Q: What does r2SCAN+rVV10 give for Na2TaNbTe4 (space group P-6m2, no. 187)?
A: The average volume per atom is 24.9 Å³/atom.

Q: What does r²SCAN give for V5Fe (space group Cmmm, no. 65)?
A: The average volume per atom is 12.6 Å³/atom.

Task: estimate the r²SCAN result for FeAl2B2 (space group P4/mbm, no. 127).
Answer: average volume per atom 9.5 Å³/atom

Q: What does r2SCAN+rVV10 give for C2H10Cl2N2O (space group P2_1/c, no. 14)?
A: The average volume per atom is 9.1 Å³/atom.
In experiments on C2H10Cl2N2O (P21/c), the volume is 9.26 Å³/atom (150 K, diffraction).

Q: What does r²SCAN give for Fe2NiPt6 (space group Fmmm)?
A: The average volume per atom is 14.2 Å³/atom.

Q: What does r²SCAN give for LaZr2Zn9 (space group R-3m, no. 166)?
A: The average volume per atom is 17.1 Å³/atom.

Q: What does r²SCAN give for BaSnN2 (space group I-42d)?
A: The average volume per atom is 18.5 Å³/atom.

Task: estimate the r²SCAN result for SrAc2H8 (space group Immm, no. 71).
Answer: average volume per atom 13.5 Å³/atom

Q: What does r2SCAN+U+rVV10 give for HgMnBr4 (space group R-3m, no. 166)?
A: The average volume per atom is 28.2 Å³/atom.

Task: estimate the r²SCAN result for CaMg5Au6 (space group P2/m, no. 10).
Answer: average volume per atom 18.6 Å³/atom

Task: estimate the r²SCAN result for Ba2In4Ga3Bi (space group P-4m2, no. 115).
Answer: average volume per atom 28.6 Å³/atom

Task: estimate the r2SCAN+U result for NaTlPuF6 (space group P-31c, no. 163).
Answer: average volume per atom 19.9 Å³/atom

Q: What does r²SCAN give for HfFeGe (space group I4/mmm, no. 139)?
A: The average volume per atom is 16.0 Å³/atom.

Task: estimate the r2SCAN+U result for Ba2Fe6O11 (space group Pnnm).
Answer: average volume per atom 14.1 Å³/atom
In the lab, Ba2Fe6O11 (Pnnm) shows a volume of 13.97 Å³/atom (diffraction).

Q: What does r²SCAN give for SrPdPtIn2 (space group P4/nmm, no. 129)?
A: The average volume per atom is 23.4 Å³/atom.

Q: What does r2SCAN+rVV10 give for CsHg3Cl7 (space group C2/m, no. 12)?
A: The average volume per atom is 27.7 Å³/atom.

Q: What does r²SCAN give for MgRhCuZn (space group Pmmm)?
A: The average volume per atom is 13.7 Å³/atom.

Q: What does r²SCAN give for Rh3PtZn4 (space group R-3m)?
A: The average volume per atom is 13.5 Å³/atom.

Q: What does r²SCAN give for LiAgSe (space group Pmn21)?
A: The average volume per atom is 20.1 Å³/atom.

Task: estimate the r²SCAN result for Ta3W (space group Cm).
Answer: average volume per atom 17.4 Å³/atom

Q: What does r2SCAN+rVV10 give for La6EuOsBr12 (space group P-1, no. 2)?
A: The average volume per atom is 36.6 Å³/atom.

Q: What does r²SCAN give for NdZnIn (space group P6_3/mmc, no. 194)?
A: The average volume per atom is 24.5 Å³/atom.

Task: estimate the r²SCAN result for KY2AgS4 (space group Cmcm, no. 63).
Answer: average volume per atom 24.0 Å³/atom

Task: estimate the r²SCAN result for NbPdGa (space group P6_3/mmc, no. 194).
Answer: average volume per atom 15.7 Å³/atom